r2SCAN gives Mg6LaZr (space group P4/mmm) a density of 3.241 g/cm³, a mean nearest-neighbor separation of 3.107 angstrom, an a of 5.170 angstrom, a c lattice constant of 7.205 angstrom and a ⟨d⟩ from the Zr site to its 8 NNs of 3.060 angstrom.

LDA (VWN) predicts that NaLiZrSe3 (space group C2/m) has an electron effective mass m* of 0.59 m0.

PET-OMAD-S (machine-learned potential) gives TiRuPt (space group P63/mmc) a volume per atom of 14 Å³/atom.

PBEsol predicts that V3Te (space group Pm-3n) (remark: without LO-TO splitting) has a top zone-centre optical mode of 294 cm^-1.

LC-ωPBE+SOC predicts that MgGeP2 (space group I-42d) has a minimum optical phonon frequency ω_min at the Γ point (imaginary modes negative) of 126.8 cm^-1.

MACE-MPA-0 (machine-learned potential) predicts that ZnPtO3 (space group R3c) has a single-crystal elastic constant C44 of 68.66 GPa, a maximum phonon frequency at Γ (simulation cell) of 613.0 cm^-1, a polycrystalline Poisson's ratio ν (Hill average) of 0.351, a vL (polycrystal) of 5.403 km/s, a transverse sound velocity vt of the polycrystalline aggregate of 2.585 km/s and a ΘD (elastic) of 389.1 K.

OFR2 predicts that LaAgZnGa2 (space group I-4m2) has a density of electronic states g(E) within roughly 0.2 eV on either side of the Fermi level of 0.377 states/eV per atom.

r²SCAN+SOC gives ZnSnS3 (space group R-3) a calculated electronic band gap of 1.7 eV.

DD-PBE0 predicts that K2YBiSe2S2 (space group P2/m) has a calculated electronic band gap of 2.9 eV.

r2SCAN predicts that CsRbSn2O3 (space group R-3m) (external pressure of 4.5 GPa) (remark: without LO-TO splitting) has a top zone-centre optical mode of 736 cm^-1.

When HFeO2 (Pnma) is measured, the ordered moment is 4.45 μB (for Fe, at 15 K, by neutron diffraction, on a powder). AK13 predicts that HFeO2 (space group P1) has a maximum site-projected spin moment of 4.022 μ_B.

MS2 predicts that Pb3Sn2HgTe6 (space group C2/m) has a calculated electronic band gap of 0.0 eV.